At the r2SCAN meta-GGA level, orthorhombic Ga3Mg2Zn3 (Pmmm, no. 47) shows a colour CIELAB (L*) of 94, a colour CIELAB (a*) of 0.00, a colour CIELAB (b*) of 0.00 and a colour CIELAB (C*) of 0.00.
At the r2SCAN+U level, La2MgCrO6 (P-1) shows a mean spins with what they induce (Cr) of 2 μB.
According to r2SCAN meta-GGA, Sn-119 Moessbauer spectrometry of tetragonal Ni4Sn2Y (I4/mcm, no. 140) has an isomer shift against CaSnO3 or SnO2 (Sn) of 1.41 mm/s, a quadrupole splitting (Sn) of -0.87 mm/s, a field gradient Vzz (Sn) of 10.4 ×10²¹ V/m² and a field gradient's asymmetry (Sn) of 0.31.
At the r2SCAN meta-GGA level, orthorhombic CuIrS4Si (Imma, no. 74) shows a nearest neighbours (Cu–S) of 2.27 Å, a nearest neighbours (Si–S) of 2.28 Å and a nearest neighbours (Ir–S) of 2.36 Å.
At the r2SCAN+U+rVV10 level, TlSrMnCl5 (C2/c) shows a hole mass (along a) of 2.0 m_e and a hole mass (along b) of 40 m_e.
At the r2SCAN meta-GGA level, hexagonal CuMgSn (P-62m, no. 189) shows a volume of 18.6 Å³ per atom. When CuMgSn (F-43m) is measured, the volume is 20.09 Å³/atom (diffraction).
At the r2SCAN+U+rVV10 shifted to the HSE06 gap level, triclinic FePtCl6·6H2O (P-1, no. 2) shows a refractive index at 589 nm (at 41° from b) of 1.89, a refractive index at 589 nm (perpendicular to the ab plane) of 1.90 and a refractive index at 589 nm (at 47° from a) of 1.91.
According to r2SCAN+rVV10, TlScTe2 (R-3m) has a hole mass (in the ab plane) of 0.28 m_e and a hole mass (along c) of 0.12 m_e.
According to r2SCAN+U shifted to the HSE06 gap, monoclinic CoLi2NiO8P2 (P2_1/m, no. 11) has a refractive index at 589 nm (along b) of 1.72, a refractive index at 589 nm (along c) of 1.73 and a refractive index at 589 nm (along a) of 1.73.
At the r2SCAN+rVV10 level, K3PaV2Se6 (C2/m) shows a volume of 25.4 Å³ per atom.
According to r2SCAN+rVV10, C28H20Cl6N4 (P-1) has a formation energy of -0.02 eV per atom.
At the r2SCAN meta-GGA level, triclinic CAS2 (CaAl2Si2O8) (P-1, no. 2) shows an elastic constant (C45) of 3.7 GPa, an elastic constant (C46) of 0.8 GPa and an elastic constant (C56) of 2.1 GPa.
At the r2SCAN meta-GGA level, Ir-193 Moessbauer spectrometry of orthorhombic Ge4Ir2La3Pt2 (Immm, no. 71) shows an isomer shift against Ir metal (Ir) of -0.47 mm/s.
At the r2SCAN meta-GGA level, Co3Pd5 (Cmmm) shows a magnetisation of 0.81 T and a spin polarisation at Fermi level of -61 %.
At the r2SCAN+rVV10 level, rhombohedral Ba4HfS6 (R-3c, no. 167) shows a mean Bader basin volume (Ba) of 27.1 Å³, a mean Bader basin volume (Hf) of 12.3 Å³ and a mean Bader basin volume (S) of 31.6 Å³.
According to r2SCAN+rVV10, CsHg2VBr8 (P-1) has a volume of 32.8 Å³ per atom.